DFT results

Compound; Symmetry; System; Method; Result; experiment
CGe2; I4_1/amd; -; DFT-PBEsol; density of states within about 0.2 eV of the Fermi level 0.188 states/eV per atom; -
Mo3Cu; P2/m; -; AM05; "density of states within about 0.2 eV of the Fermi level 0.768 states/eV per atom; mean Fermi velocity 4.080 10⁵ m/s"; -
MgZr2Ga; P4/mmm; -; SG4; density of states within about 0.2 eV of the Fermi level 0.779 states/eV per atom; -
Hf2TiSe3Te3; P3m1; at 1.5 gigapascals; TM; density of states within about 0.2 eV of the Fermi level 0.280 states/eV per atom; -
SrTa2Si2C; P4/mmm; -; DFT-HSE06; "density of states within about 0.2 eV of the Fermi level 0.264 states/eV per atom; shear modulus (Hill average) 76.55 GPa; Young's modulus (Hill average) 195.7 GPa; elastic constant C11 299.4 GPa; elastic constant C12 142.3 GPa; elastic constant C13 63.38 GPa"; -
Ni2CuGa; P4/mmm; -; DFT-r2SCAN; density of states within about 0.2 eV of the Fermi level 0.311 states/eV per atom; -
Ni3AgN; Pm-3m; (001) plane strained biaxially by -3%; DFT (LDA); "density of states within about 0.2 eV of the Fermi level 0.974 states/eV per atom; largest spin moment on one atom 0.000 μB; energy relative to the unstrained cell 27.35 meV/atom; mean in-plane stress, positive in tension -14.85 GPa"; -
Zr3NiO; Cmcm; (010) plane strained biaxially by +1.5%; DFT-HSE06; "density of states within about 0.2 eV of the Fermi level 0.467 states/eV per atom; energy relative to the unstrained cell 6.921 meV/atom; mean in-plane stress, positive in tension 4.487 GPa"; -
YPtSn; P63mc; -; DFT-PBEsol; density of states within about 0.2 eV of the Fermi level 0.600 states/eV per atom; -
BaAl2C2; P-3m1; -; DFT-r2SCAN; density of states within about 0.2 eV of the Fermi level 0.173 states/eV per atom; -
Mg5Y3; I4/mmm; -; HISS; density of states within about 0.2 eV of the Fermi level 0.475 states/eV per atom; -
ordered Sn0.5Ge2.5C; R3m; (0001) plane strained biaxially by +1.5%; DFT-r2SCAN; "density of states within about 0.2 eV of the Fermi level 0.061 states/eV per atom; energy relative to the unstrained cell 4.607 meV/atom; mean in-plane stress, positive in tension 2.548 GPa"; -
Lu5Co4Cu; P4/mmm; -; DFT-HSE06; "density of states within about 0.2 eV of the Fermi level 0.522 states/eV per atom; spin polarisation near the Fermi level -5.00 %; largest spin moment on one atom 1.612 μB"; -
LaWN2; P4/mmm; -; TM; "density of states within about 0.2 eV of the Fermi level 0.345 states/eV per atom; mean Fermi velocity 6.541 10⁵ m/s"; -
HfZrInN; P-3m1; -; DFT-r2SCAN; density of states within about 0.2 eV of the Fermi level 0.365 states/eV per atom; -
TiAl2; Cmmm; [100]–[001] shear strain: +6.75%; mBEEF; "density of states within about 0.2 eV of the Fermi level 0.399 states/eV per atom; energy relative to the unstrained cell 20.75 meV/atom; shear stress 6.423 GPa"; -
CoNi2Mn; R-3m; -; DFT-HSE06; "density of states within about 0.2 eV of the Fermi level 0.393 states/eV per atom; spin polarisation near the Fermi level -43.95 %; largest spin moment on one atom 3.999 μB"; -
antifluorite Rh2As; -; -; r2SCAN+SOC; "density of states within about 0.2 eV of the Fermi level 0.347 states/eV per atom; mean Fermi velocity 8.010 10⁵ m/s; Drude plasma energy (mean over directions) 6.254 eV; resistivity times mean free path, ρλ (mean over directions) 10.42 10⁻¹⁶ Ω m²"; -
ordered LaP0.5Sb0.5; P4/mmm; lattice fixed to that of La2AsSb; TM; density of states within about 0.2 eV of the Fermi level 0.097 states/eV per atom; -
NbAg3; P4/nmm; -; DFT-r2SCAN; density of states within about 0.2 eV of the Fermi level 0.542 states/eV per atom; -
HfCoGe2; P4/nmm; (110) plane strained biaxially by +3%; r2SCAN+rVV10; "density of states within about 0.2 eV of the Fermi level 0.436 states/eV per atom; energy relative to the unstrained cell 25.73 meV/atom; mean in-plane stress, positive in tension 8.380 GPa"; -
CoNi3; R-3m; -; DFT-r2SCAN; "density of states within about 0.2 eV of the Fermi level 1.061 states/eV per atom; mean Fermi velocity 3.466 10⁵ m/s; spin polarisation near the Fermi level -73.69 %; largest spin moment on one atom 1.940 μB"; CoNi3 (alloy, Fm-3m): ordered moment 1.9 μB (for Co, neutron diffuse scattering)
Cr6PdPtN2; Fm-3m; -; optB88-vdW; density of states within about 0.2 eV of the Fermi level 1.391 states/eV per atom; -
Co2Pt2Al; C2/m; -; TASK; "density of states within about 0.2 eV of the Fermi level 0.627 states/eV per atom; spin polarisation near the Fermi level -52.39 %; largest spin moment on one atom 1.993 μB"; -
LaPdBi2; P4/nmm; -; DFT (LDA); density of states within about 0.2 eV of the Fermi level 0.663 states/eV per atom; -
TaNb2W2Ru; Cmmm; -; GAM; density of states within about 0.2 eV of the Fermi level 0.876 states/eV per atom; -
Al2Sn2Se3S; Fmm2; uniaxial [010] strain of -4.5%; DFT-HSE06; "density of states within about 0.2 eV of the Fermi level 0.208 states/eV per atom; energy relative to the unstrained cell 4.946 meV/atom; uniaxial stress, positive in tension -1.622 GPa"; -
MgLaPdSi2; I-4m2; -; HSE12+SOC; density of states within about 0.2 eV of the Fermi level 0.192 states/eV per atom; -
CrCoNi2; P4/mmm; lattice fixed to that of CrCoPt2; WC; "density of states within about 0.2 eV of the Fermi level 2.059 states/eV per atom; mean Fermi velocity 1.724 10⁵ m/s; spin polarisation near the Fermi level 3.21 %; largest spin moment on one atom 2.753 μB"; -
Ba2Cu2CoO2S2; I4/mmm; at 9 gigapascals; DFT-PBEsol; "density of states within about 0.2 eV of the Fermi level 0.333 states/eV per atom; spin polarisation near the Fermi level -52.75 %; largest spin moment on one atom 1.489 μB"; Ba2Cu2CoO2S2 (I4/mmm) at ambient pressure: ordered moment 4.5 μB (for Co, 5 K, powder neutron diffraction)
Mg3Rh4Al; P4/mmm; -; optB86b-vdW; density of states within about 0.2 eV of the Fermi level 0.452 states/eV per atom; -
In5N2AsSb2; R3m; -; DFT (LDA); density of states within about 0.2 eV of the Fermi level 0.205 states/eV per atom; -